| Crystal | Space group | System | measured | Functional | Remark | Volume [Å³ per atom] |
|---|---|---|---|---|---|---|
| NaPbMnF$_6$ | P321 | - | - | PBE+U | - | 15.5 |
| 2H-SnS$_2$ | P-3m1 | +1% uniaxial strain along [1-100] | - | r2SCAN+D3(BJ) | - | 23.0 |
| W$_2$Mo$_2$Se$_7$Te | P3m1 | - | - | PBE+D3(BJ) | - | 20.3 |
| TiPtS$_4$ | C2/m | - | - | r2SCAN+rVV10 | - | 19.4 |
| ZrV$_5$CN$_5$ | P3m1 | +2% biaxial strain in the (0001) plane | - | r2SCAN meta-GGA | - | 9.5 |
| TiGe2O6 | C222 | - | - | DFT (PBE) | - | 18.3 |
| W$_6$Mo | Fmmm | -2% biaxial strain in the (010) plane | - | EAM (force field) | - | 15.5 |
| HgZnSTe | R3m | +0.5% uniaxial strain along [11-20] | - | DFT (PBE) | - | 28.1 |
| Al$_3$PAs$_2$ | P3m1 | - | - | DFT (PBEsol) | - | 22.3 |
| Li$_2$PdO$_2$ | Immm | - | volume = 10.41 Å³/atom (diffraction) | DFT (PBE) | - | 10.6 |
| KAg3Se2 | C2/m | - | volume = 23.98 Å³/atom (diffraction) | PET-MAD-S 1.6 (machine-learned potential) | - | 24.3 |
| Mg$_3$ZrHf$_2$O$_9$ | P4/mmm | - | - | DFT (PBEsol) | - | 13.3 |
| MgAl$_2$HfO$_6$ | Pmma | Pmma order with 67% unlike pairs | - | MACE-MPA-0 (machine-learned potential) | - | 9.7 |
| marcasite-type RuP$_2$ | - | at 4 GPa | RuP2 (Pnnm) at ambient pressure: volume = 14.42 Å³/atom (diffraction) | DFT (PBEsol) | - | 14.1 |
| GaAl$_2$Sb$_3$ | Cc | - | - | DFT (PBEsol) | - | 29.1 |
| Ge$_2$Sb$_2$Te$_5$ | Cm | - | - | SevenNet-l3i5 (machine-learned potential) | - | 32.2 |
| TaMo2CrN4 | P3m1 | at 9 GPa | - | DFT-LDA | doubtful | 9.3 |
| Na$_6$ZnGa$_2$ | C2/m | - | - | DFT (PBEsol) | - | 25.9 |
| AuIn$_4$ | Ccce | - | - | r2SCAN meta-GGA | - | 24.9 |
| Sr$_2$MgB$_2$O$_6$ | C2/m | -0.75% biaxial strain in the (010) plane | unstrained Sr2MgB2O6 (C2/m): volume = 11.35 Å³/atom (113 K, diffraction) | DFT (PBE) | - | 11.6 |
| Pt$_3$S$_2$Se$_4$ | Cm | +2% uniaxial strain along [001] | - | DFT-LDA | - | 18.5 |
| SnSiO$_4$ | Cmmm | -2% biaxial strain in the (001) plane | - | DFT (PBEsol) | - | 9.7 |
| LiNi6P4 | P-6m2 | - | - | DFT (PBE) | - | 11.9 |
| MgCd2Zn3O6 | Cm | -1.5% uniaxial strain along [001] | - | MACE-MPA-0 (machine-learned potential) | - | 13.7 |